We ran r2SCAN+rVV10 on PbTeS4 (P2/m) and found that its theoretical band gap is 0.0 eV. We ran HSE06+D3(BJ) on C12H4N4S3 (Pna21) (external pressure of 4.5 GPa) and found that its theoretical band gap is 1.6 eV. We ran r2SCANh on ordered Cd0.25Hg0.25Zn0.5Te (Pm) (biaxially strained by -2.4% in the (001) plane) and found that its theoretical band gap is 1.4 eV. We ran HSE06 hybrid DFT on Ni3Pt2Co2 (C2/m) (ε = +2.4% along [010], all other strain components zero) (remark: doubtful: it relaxed to a cell whose proportions differ from the given one's by over 8%) and found that its theoretical band gap is 0.0 eV. We ran HSEsol+SOC on NiPt2Ti3Ge3 (P3m1) and found that its theoretical band gap is 1.1 eV. When BiCaSe2Br (C2/m) (biaxially strained by +0.75% in the (001) plane) is calculated with DFT (PBEsol), the theoretical band gap is 1.5 eV. When Si5CSn4 (R3m) (external pressure of 6 GPa) is calculated with DFT-LDA, the theoretical band gap is 0.0 eV. When unstrained Cu2GeSe3 (Cc) is measured, the band gap is 0.81 eV (300 K, optical absorption edge). We ran HSE06 hybrid DFT on Cu2GeSe3 (Cc) (+1% uniaxial strain along [100], other dimensions held) and found that its theoretical band gap is 0.4 eV.